Computed values

At the DFT-HSE06 level, orthorhombic silver gallium sulfide shows a calculated bandgap energy of 2.38 eV. Measurements on AgGaS2 (Pna21) find a band gap of 2.7 eV (nanostructure, 295 K, optical absorption).
At the DFT-r2SCAN level, the (010) surface of Mn8FeNi9Al18 (C2/m) shows a surface energy σ of 1.75 J/m^2.